r²SCAN predicts that CuScMg [Cmcm, no. 63] has a mean atomic volume of 18 Å³ per atom.
SOGGA predicts that MgLiAgTiSe4 [I-4] has a mean atomic volume of 24 Å³ per atom.
PBEsol gives Al₂Na₆AsP₃ [Cm, no. 8] a mean atomic volume of 23 Å³ per atom.
PET-MAD-S 1.6+D3(BJ) (machine-learned potential) predicts that zinc aluminum selenide [I4̄2m, no. 121] (+1% (110) biaxial strain) has a mean atomic volume of 24 Å³ per atom. As measured, unstrained ZnAl2Se4 (I-4) has a volume of 23.58 Å³/atom (diffraction).
PBEsol gives TlHg₂LiSe₂S₂ [C2, no. 5] a mean atomic volume of 26 Å³ per atom.
r²SCAN predicts that ordered BaGa₀.₅Al₀.₅ [R3m, no. 160] has a mean atomic volume of 41 Å³ per atom.
optB86b-vdW predicts that InMoHf₂ [P4/mmm, no. 123] (at 4 GPa) has a mean atomic volume of 19 Å³ per atom.
SCAN+rVV10 gives CdNaP [F4̄3m, no. 216] a mean atomic volume of 21 Å³ per atom.
LDA predicts that InK₂RbCl₄ [P2/m, no. 10] has a mean atomic volume of 29 Å³ per atom.
vdW-DF-cx gives Na₂K₂OSe [P4mm, no. 99] (-1.6% (100) biaxial strain) a mean atomic volume of 22 Å³ per atom.
CHGNet 0.3.0 (machine-learned potential) predicts that iridium monoboride [P6̄m2, no. 187] has a mean atomic volume of 11 Å³ per atom.
HSEsol+SOC predicts that InAlGa₂As₃Sb [Cm, no. 8] (+2% (100) biaxial strain) has a mean atomic volume of 26 Å³ per atom.
LDA gives N3Cl [Cmc21] a mean atomic volume of 15 Å³ per atom.
r²SCAN-L predicts that Zr4B2SnGe [P-6m2] has a mean atomic volume of 19 Å³ per atom.
MACE-MPA-0 (machine-learned potential) gives Rh₆Y₂BC [Fm3̄m, no. 225] a mean atomic volume of 15 Å³ per atom.
r²SCAN gives platinum digermanide [Fm3̄m, no. 225] a mean atomic volume of 18 Å³ per atom. As measured, PtGe2 (Pnnm) has a volume of 17.39 Å³/atom (diffraction).
r²SCAN+SOC gives chalcopyrite TlCuTe₂ a mean atomic volume of 31 Å³ per atom.
PET-OMAD-S+D3(BJ) (machine-learned potential) predicts that KCsS [P4/nmm, no. 129] has a mean atomic volume of 32 Å³ per atom.
HSE06 gives PtPbF6 [R-3] a mean atomic volume of 18 Å³ per atom.
SOGGA gives V2WMoSi4 [Pmm2] a mean atomic volume of 14 Å³ per atom.
r²SCAN gives In₄CdP₄S [R3m, no. 160] a mean atomic volume of 26 Å³ per atom.
PBEsol gives AlGa₂AgLa [Imm2, no. 44] a mean atomic volume of 20 Å³ per atom.
PBEsol gives AlPd₃ [I4/mmm, no. 139] a mean atomic volume of 14 Å³ per atom.
r²SCAN gives AuCuRb₂C₄ [Pmmm, no. 47] (at 1.5 GPa) a mean atomic volume of 24 Å³ per atom.